InBPSb (P3m1) / DFT-LDA / V/N 21 Å³ per atom
SrAgP (P63/mmc) / DFT (PBEsol) / V/N 23 Å³ per atom; vs lab value: volume 23.09 Å³/atom (diffraction)
boron nitride (Fmm2) / rev-vdW-DF2 / V/N 9 Å³ per atom; vs lab value: BN (F-43m): volume 5.91 Å³/atom (diffraction)
β-elemental tin / WC / V/N 28 Å³ per atom; vs lab value: volume 27.06 Å³/atom (298 K, diffraction)
PtCu3 (Pm-3m), +1.2% uniaxial strain along [001] / MEAM (force field) / V/N 13 Å³ per atom
BeZnSeTe (P3m1), -0.75% biaxial strain in the (0001) plane / DFT (PBEsol) / V/N 22 Å³ per atom
vanadium aluminium carbide MAX phase / PET-MAD-S 1.6 (machine-learned potential) / V/N 12 Å³ per atom
HfZr₂CN₂ (P3̄m1) / PET-OMat-S (machine-learned potential) / V/N 12 Å³ per atom
ferroelectric lithium metaniobate / DFT (PBEsol) / V/N 11 Å³ per atom; vs lab value: volume 10.55 Å³/atom (diffraction)
rock-salt hafnium(III) nitride (Fm3̄m), -2.4% biaxial strain parallel to (110) / DFT (PBEsol) / V/N 11 Å³ per atom; vs lab value: unstrained HfN (Fm-3m): volume 11.53 Å³/atom (diffraction)
Ta₃Au (Fm3̄m) / EAM (force field) / V/N 19 Å³ per atom; vs lab value: Ta3Au (Pm-3n): volume 17.78 Å³/atom (diffraction)
ZrIr₂Zn (Fm3̄m) / PET-OMAD-S (machine-learned potential) / V/N 15 Å³ per atom